Calculated properties

Compound  Space group  Case  measured  Functional  Remark  Result
Cu6InO8  I4/mmm  P replacing O, 1 in 16  -  DFT (LDA)  -  density of states within about 0.4 eV of the Fermi level 0.411 states/eV per atom
SnPtS2Te2  Imm2  (110) surface, 10.8 Å film  -  DFT-r2SCAN  -  surface energy 0.46 J/m²
W2TiMoSi4  Pmm2  Nb replacing W (site 3 of 4), 1 in 8  -  r2SCAN+SOC  -  density of states within about 0.4 eV of the Fermi level 0.453 states/eV per atom
Mg6STeSe4  C2/m  -  -  DFT-PBEsol  -  mean electronic relative permittivity 6.853; long-wavelength refractive index (mean over directions) 2.618
YCuSTe(100) slab  P2_1/c  12.4 Å film  -  DFT-r2SCAN  -  computed smallest direct gap 0.792 eV
ferroelectric orthorhombic HfO2(110) slab  -  7.2 Å film  HfO2 (phase not stated): electron affinity 2.5 eV  DFT-HSE06  -  electron affinity 1.50 eV
Ta5Sn  -  (010)-oriented film, about 14 Å thick ({110} on the underlying cubic axes), with W for the outermost Ta  -  DFT-HSE06  -  work function 5.12 eV
ZrSnS3Se  Cm  -  -  rev-vdW-DF2  -  density of states within about 0.2 eV of the Fermi level 0.178 states/eV per atom
LiP  P2_1/c  Ca replacing Li (9-fold site), 1 in 32  -  DFT-HSE06  -  computed widest gap near the Fermi level 1.319 eV; computed gap between filled and empty levels 0.000 eV
HfTi2Ru6Fe3C3  C2/m  -  -  DFT-PBEsol  -  energy of formation -0.30 eV per atom
CsLiPbSe2  -  (001)-oriented film, about 10 Å thick (on the ordered crystal's own axes), with Rb for the outermost Cs  -  DFT-HSE06  -  computed band gap 2.08 eV
MnCoGe(11-20) slab  P6_3/mmc  8.0 Å film  -  DFT-PBEsol  -  density of states within about 0.2 eV of the Fermi level 0.882 states/eV per atom; spin polarisation near the Fermi level -7.22 %; largest spin moment on one atom 2.721 μB
MgMo2O5  Cmcm  Cl replacing O (next to 1 Mg and 3 Mo), 1 in 30  -  DFT-r2SCAN  doubtful: the cells may differ in a second way, such as a distortion that only some of them made, so their differences needn't come from the stated change  substitution energy 1.73 eV
BaYCuSe3(010) slab  P2_1/m  6.1 Å film  -  DFT-HSE06  -  electron affinity 2.99 eV
rocksaline MgMoN2  -  F replacing N, 1 in 16  -  DFT-r2SCAN  -  lattice constant a 2.912 Å; lattice constant c 10.67 Å; mean distance from the doped site to its 6 nearest neighbours 2.288 Å; change in volume per atom 1.558 %
Ca5CoO6  C2/m  F replacing O (site 2 of 2), 1 in 18  -  HISS  doubtful  computed widest gap near the Fermi level 2.078 eV
ScHfPd6  P4/mmm  -  -  DFT-PBEsol  doubtful  density of states within about 0.4 eV of the Fermi level 0.387 states/eV per atom
Ba2MnS3  Pnma  -  a = 8.824, b = 4.341, c = 17.136 Å (25 K, diffraction, on the paper's own axes)  DFT-r2SCAN  not the ground state  lattice constant a 8.854 Å; lattice constant b 4.334 Å; lattice constant c 17.17 Å
BaIrNiZn  R3m  Mg replacing Zn, 1 in 8  -  DFT-r2SCAN  -  substitution energy 0.66 eV
YZnGa2  P4/mmm  -  -  r2SCAN+SOC  -  density of states within about 0.4 eV of the Fermi level 0.317 states/eV per atom
Rb6Li2Ag4BiSb3  Cm  -  -  DFT-PBEsol  -  computed band gap 0.77 eV
MgAgCu(100) slab  P4/nmm  7.6 Å film  -  DFT (LDA)  doubtful: it includes the strain energy of another functional's geometry  surface energy 1.39 J/m²
Co2NiGa3  P4/mmm  -  -  DFT-PBEsol  -  energy of formation -0.35 eV per atom
Ti5In(010) slab  Amm2  5.9 Å film  -  DFT (LDA)  doubtful: it includes the strain energy of another functional's geometry  surface energy 1.74 J/m²
BaSnBi2  -  (001)-oriented film, about 9 Å thick (on the ordered crystal's own axes), with P for the outermost Bi  -  DFT-PBEsol  doubtful: the cells may differ in a second way, such as a distortion that only some of them made, so their differences needn't come from the stated change  work function 3.70 eV
Sn3Sb2Se6(10-11) slab  P-31m  9.3 Å film  -  HSE12s  -  computed smallest direct gap 0.977 eV
La3B4  Immm  -  -  DFT-PBEsol  -  lowest optical phonon at the zone centre (negative if imaginary) 58.80 cm⁻¹
MgRh3B  C2  -  -  DFT-HSE06  -  density of states within about 0.4 eV of the Fermi level 0.505 states/eV per atom
Cs2Tl3Br5  C2/m  Se substituting for Br (next to 2 Tl), 1 in 15  -  DFT-r2SCAN  -  net spin moment of the cell 1 μB; largest spin moment on one atom 0.419 μB
ScFeAl5  P4/mmm  -  -  DFT (LDA)  doubtful: the average over energy may be far from the value at the Fermi level itself, and can even change the other way  density of states within about 0.4 eV of the Fermi level 0.440 states/eV per atom
ordered Ge0.625Si0.375  P-4m2  Sb replacing Ge (site 3 of 3), 1 in 20  -  DFT-PBEsol  -  substitution energy 0.85 eV
NaRhS2  P-3m1  -  -  HSE12s  -  computed smallest direct gap 2.589 eV